* CsPO₂N₂H₄ in P4₃2₁2, No. 96: r2SCAN mean atomic volume 12.1 Å³ per atom
* CoNiSn₆ in C2/m, No. 12: r2SCAN mean atomic volume 22.1 Å³ per atom
* ScAu₂Zn in Fm3̄m, No. 225: r2SCAN mean atomic volume 17.4 Å³ per atom
* Sc₆Mo₇ in R3̄m, No. 166: r2SCAN mean atomic volume 19.0 Å³ per atom
* SrPdGa₂Ge in Imm2, No. 44: r2SCAN mean atomic volume 20.0 Å³ per atom
* Hf3Cu2Zn9 in Immm: r2SCAN mean atomic volume 15.1 Å³ per atom
* Rb₂HgTeSe in P2₁/m, No. 11: r2SCAN+rVV10 mean atomic volume 39.6 Å³ per atom
* C12H22O6Zn in P-1: r2SCAN+rVV10 mean atomic volume 8.6 Å³ per atom [lab value: volume 9.13 Å³/atom (100 K, diffraction)]